AgZnSO₄F (#15) by DFT-PBEsol -> computed band gap 2.41 eV
CsPSSe₂ (#71), uniaxial strain ∥ [100]: +1.6%, transverse dimensions constant by DFT-PBEsol (remark: without LO-TO splitting) -> highest zone-center phonon frequency 508 cm⁻¹
KCuSe (#63) by SevenNet-l3i5 (machine-learned potential) -> volume 34.2 Å³ per atom [measured: KCuSe (P63/mmc): volume 24.06 Å³/atom (diffraction)]
ordered Mg₀.₈Zn₀.₂Se (#160), fixed Mg₄ZnS₅ cell by hybrid DFT (HSE06) -> computed smallest direct gap 3.623 eV
Ta₂Si₃C₄Ge (#119) by TM -> volume 13.4 Å³ per atom
ZrGe₂O₆ (#162) by evGW0@PBEsol -> computed smallest direct gap 6.041 eV
Hf2TiTe6 (P-3m1) by r2SCAN+D3(BJ) -> lattice constant a 3.909 Å, lattice constant c 20.04 Å, density 7.330 g/cm³, mean distance to the nearest neighbour 2.842 Å
Na3LiSr2O4 (Cm), +2% biaxial strain in the (100) plane by RS-DDH -> computed band gap 5.62 eV
ZrIr2In (I4/mmm) by PET-OMAD-S (machine-learned potential) -> elastic constant C44 101.4 GPa, Poisson's ratio (Hill average) 0.309, longitudinal speed of sound in a polycrystal 4.676 km/s, transverse speed of sound in a polycrystal 2.459 km/s, elastic Debye temperature 319.8 K
RbLiCdO₂ (#12), under biaxial strain of +1% in the (001) plane by DFT (r2SCAN) -> volume 16.4 Å³ per atom
Ca₂NiP (#38) by SevenNet-0 (machine-learned potential) -> volume 21.5 Å³ per atom
ordered GaAs₀.₂Sb₀.₈ (#44) by DFT (r2SCAN) -> volume 27.5 Å³ per atom
YScGe₂O₇ (#5) by SevenNet-0+D3(BJ) (machine-learned potential) (remark: without LO-TO splitting) -> highest zone-center phonon frequency 855 cm⁻¹
NaLiSrBr₄ (#8), P = 4 GPa by hybrid DFT (HSE06) -> computed band gap 5.48 eV
Ga₇As₃Sb₄ (#160), fixed In₇As₃Sb₄ cell by r2SCAN0+SOC (remark: doubtful: the k-mesh, or the interpolation on it, may be too coarse) -> computed smallest direct gap 0.382 eV
HfGeSe (#129) by PET-OMAD-S (machine-learned potential) -> elastic constant C44 71.30 GPa, Poisson's ratio (Hill average) 0.250, longitudinal speed of sound in a polycrystal 4.526 km/s, transverse speed of sound in a polycrystal 2.615 km/s, elastic Debye temperature 327.8 K
Al5P4As (I-4m2) by DFT (r2SCAN) -> hole mass (harmonic mean over directions) 0.382 m_e
TaZrTi₂N₄ (#25) by DFT (r2SCAN) -> formation energy -1.67 eV per atom
cesium strontium chloride (CsSrCl₃) (#127) by DD-PBE0 -> computed band gap 8.59 eV
Ba₂Mn₂FeCoP₄ (#21) by MS0 -> computed band gap 0.00 eV
Ga₄AlInAs₂Sb₄ (#5) by PET-OMAD-S (machine-learned potential) -> shear modulus (Hill average) 27.35 GPa, Young's modulus (Hill average) 69.72 GPa, highest zone-centre vibration of the computed cell 324.8 cm⁻¹, energy of mixing from Ga2AlAsSb2 and Ga2InAsSb2 in the Imm2 structure -0.098 meV/atom, Poisson's ratio (Hill average) 0.275, Vickers hardness (empirical estimate) 4.130 GPa
LaTiCu₂Ga (#119) by DFT-PBEsol -> Poisson's ratio (Hill average) 0.356, longitudinal speed of sound in a polycrystal 4.407 km/s, transverse speed of sound in a polycrystal 2.085 km/s, elastic Debye temperature 266.6 K
AuMg₂AlTe₄ (#121), P = 1.5 GPa by rev-vdW-DF2 -> computed smallest direct gap 1.245 eV
GaB₃N₄ (#8) by DFT-PBEsol -> volume 7.2 Å³ per atom